DFT results

1. Ba₂ZrTiO₆ (P4/mmm, tetragonal): r²SCAN calculated band gap 2.69 eV [experiment: Ba2ZrTiO6 (alloy, Pm-3m): band gap 3.3 eV (diffuse reflectance)]
2. chalcopyrite ZnSnP₂ (I4̄2d, tetragonal): PBE0@PBE calculated minimum direct band gap 2.308 eV [experiment: band gap 1.66 eV (chalcopyrite, at Γ)]
3. PdAuSn₄Sb₄ (C222, orthorhombic): PBEsol atomic volume 24.7 Å^3/atom
4. Si₂GeN₄ (P1, triclinic), ε_[010] = +1%, uniaxial: r²SCAN lowest optical-branch frequency at the BZ center (negative for an imaginary mode) 152.8 cm⁻¹, mean electronic dielectric constant ε∞ 4.265, isotropically averaged refractive index n(λ → ∞) 2.065
5. WMoS₄ (P6̄m2, hexagonal), (0001)-plane biaxial strain: +2.25%: GW (G0W0@LDA) calculated band gap 1.02 eV [experiment: unstrained WMoS4 (alloy, P63/mmc): band gap 1.4 eV (photoluminescence at ambient conditions)]
6. Sc₆HgAlC₂ (P4/mmm, tetragonal): PBEsol density of states within about 0.2 eV of the Fermi energy 0.736 states/eV per atom
7. Zr₂N (P4₂/mnm, tetragonal), ε_[001] = +1.2%, uniaxial: PET-OMAD-S (machine-learned potential) atomic volume 15.8 Å^3/atom
8. Cu2InGaO4 (P2/m): revPBE (remark: doubtful: it includes the strain energy of another functional's geometry) formation enthalpy -1.07 eV per atom
9. LuSe (P63/mmc): r²SCAN (remark: doubtful: it includes the strain energy of another functional's geometry) relative energy (rocksalt phase = 0) 42.66 meV atom⁻¹
10. In3GaSb2As2 (P-4m2): PBE+D3 lowest optical-branch frequency at the BZ center (negative for an imaginary mode) -99.85 cm⁻¹
11. Rb₂LiVS₄ (Fddd, orthorhombic): PBE (remark: doubtful: it includes the strain energy of another functional's geometry) formation enthalpy -1.20 eV per atom
12. LiMgGa₂Ge₂ (P3m1, trigonal): r²SCAN (remark: doubtful: it includes the strain energy of another functional's geometry) formation enthalpy -0.14 eV per atom
13. ScTeCl, sheet, +2% uniaxial strain along a shortest lattice vector: HSEsol electron affinity χ 4.66 eV
14. PbCdO₂ (Pmma, orthorhombic): vdW-DF-cx (remark: doubtful: it relaxed to a cell whose proportions differ from the given one's by over 8%; without LO-TO splitting) ω_max(Γ) 252 cm⁻¹
15. alpha-BeCl₂: GW (G0W0@PBE) calculated minimum direct band gap 9.435 eV
16. CoVS₄ (Cmmm, orthorhombic): LDA mass density 4.295 g cm⁻³, average nearest-neighbor distance 2.204 Å, a-axis length 7.417 Å, unit cell dimension b 7.559 Å, c lattice constant 3.284 Å, ⟨d⟩ from the Co site to its 6 NNs 2.188 Å
17. B2 AlPd (Pm3̄m, cubic), ε_[110] = +1.6%, uniaxial: PET-OMAD-S (machine-learned potential) lowest optical-branch frequency at the BZ center (negative for an imaginary mode) 224.2 cm⁻¹
18. GaAl5N3P3 (Cm), -0.5% biaxial strain in the (001) plane: PBEsol calculated band gap 0.32 eV
19. Ni2GeSi (P21/m): PBEsol formation enthalpy -0.48 eV per atom
20. NbWMo₂Se₈ (Pmm2, orthorhombic), (010)-plane biaxial strain: -1.6%: GFN1-xTB (tight binding) atomic volume 18.4 Å^3/atom
21. Hf₂ZrTiO₈ (I4̄2m, tetragonal), (001)-plane biaxial strain: +1%: MACE-MPA-0 (machine-learned potential) atomic volume 11.4 Å^3/atom
22. AlAsO₄ (I4̄, tetragonal), ε_[001] = -2%, uniaxial: PBEsol atomic volume 16.5 Å^3/atom [experiment: unstrained AlAsO4 (P3121): volume 13.68 Å³/atom (diffraction)]
23. WRe₇ (P2/m, monoclinic), at the lattice parameters of WMo₇: PBE (remark: doubtful: a control may not isolate what it is meant to, or may not be quite as described) density of states within about 0.2 eV of the Fermi energy 0.946 states/eV per atom
24. LaRh₄Co₃O₁₂ (Im3̄, cubic): PBE+U calculated lowest unoccupied minus highest occupied band energy on the Brillouin-zone sampling grid (can exceed the band gap, 0 if smaller than 0.1 eV) 0.00 eV
25. PbGe3Se4 (Pm), +3% biaxial strain in the (001) plane, other dimensions held: GLLB-SC calculated minimum direct band gap 1.788 eV
26. Nb₂C (R3̄m, rhombohedral): r²SCAN atomic volume 14.2 Å^3/atom
27. CaHBr (P63/mmc), on the lattice of CaHI: LDA mean electronic dielectric constant ε∞ 4.050
28. rock-salt SrS (Fm-3m): PET-OMat-S (machine-learned potential) (remark: without LO-TO splitting) ω_max(Γ) 172 cm⁻¹ [experiment: zone-centre TO phonon 194 cm⁻¹ (NaCl type)]
29. CdZnTe₂ (P3m1, trigonal), ε_[112̄0] = -1%, uniaxial: PBE conduction-band effective mass 0.06 m₀
30. monoclinic HfO2 (P21/c), -2% biaxial strain in the (001) plane: PW91 atomic volume 11.5 Å^3/atom [experiment: unstrained HfO2 (P21/c): volume 11.53 Å³/atom (diffraction)]
31. AgBiI₄ (Imma, orthorhombic), +4.5% [100]/[001] shear strain: PBE calculated band gap 0.99 eV [experiment: unstrained AgBiI4 (rudorffite, hexagonal setting, R-3m): band gap 1.72 eV (powder, UV-vis diffuse reflectance)]
32. HgPSe2 (R-3m): PET-OMat-S (machine-learned potential) (remark: without LO-TO splitting) ω_max(Γ) 266 cm⁻¹